Computed values

When hexagonal NpBr<sub>3</sub> (neptunium tribromide) (P6<sub>3</sub>/m, No. 176) (+0.8% biaxial strain in the (0001) plane) is calculated with r2SCAN, the net magnetic moment is 1.00 μB/atom. We ran revM06 on monoclinic Cd<sub>3</sub>S<sub>2</sub>Se (C2/c, No. 15) and found that its calculated band gap is 2.45 eV. We ran PET-OMat-S (machine-learned potential) on rhombohedral C<sub>2</sub>LiO<sub>6</sub>V (R-3, No. 148) and found that its elastic constant C44 is 22.31 GPa, its Poisson's ratio (Hill average) is 0.257, its longitudinal speed of sound in a polycrystal is 6.439 km/s, its transverse speed of sound in a polycrystal is 3.683 km/s and its elastic Debye temperature is 571.3 K. When monoclinic AlTa<sub>2</sub>W<sub>8</sub> (C2/m, No. 12) is calculated with SOGGA11 (remark: doubtful: it includes the strain energy of another functional's geometry), the formation energy is -0.01 eV/atom. We ran HSE06 on orthorhombic Mo<sub>6</sub>NbNi<sub>5</sub> (Immm, No. 71) (remark: doubtful: it includes the strain energy of another functional's geometry) and found that its formation energy is 0.35 eV/atom. When orthorhombic C<sub>4</sub>H<sub>10</sub>N<sub>2</sub>O<sub>4</sub> (Pccn, No. 56) (-1% biaxial strain in the (010) plane) is calculated with rVV10, the volume is 8.4 Å³/atom. As measured, unstrained C4H10N2O4 (Pccn) has a volume of 8.60 Å³/atom (293 K, diffraction). We ran SOGGA on tetragonal Bi<sub>4</sub>Ca<sub>2</sub>HgMg (I-4m2, No. 119) (remark: doubtful: the k-mesh, or the interpolation on it, may be too coarse) and found that its density of states within about 0.2 eV of the Fermi level is 0.205 states/eV per atom. We ran PBEsol on rhombohedral CGe<sub>4</sub>Si<sub>3</sub> (R3m, No. 160) (-3% biaxial strain in the (11-20) plane) and found that its density of states within about 0.2 eV of the Fermi level is 0.080 states/eV per atom, its energy relative to the unstrained cell is 21.98 meV/atom and its mean in-plane stress, positive in tension is -6.285 GPa. We ran PET-OMat-S (machine-learned potential) on rhombohedral AgMg<sub>4</sub>Pd<sub>2</sub>Rh (R-3m, No. 166) (+2% biaxial strain in the (0001) plane) and found that its volume is 16.9 Å³/atom. When rhombohedral CaH<sub>4</sub>Ti (R-3m, No. 166) (on the lattice of SrTiH4) is calculated with HSE06, the bulk modulus is 51 GPa. When LiBa4Bi3O12 (Im-3m) is calculated with HSE06, the volume is 15.3 Å³/atom. When orthorhombic Hf<sub>2</sub>RuSn<sub>2</sub>Zr<sub>4</sub> (Amm2, No. 38) is calculated with r2SCAN, the volume is 21.6 Å³/atom.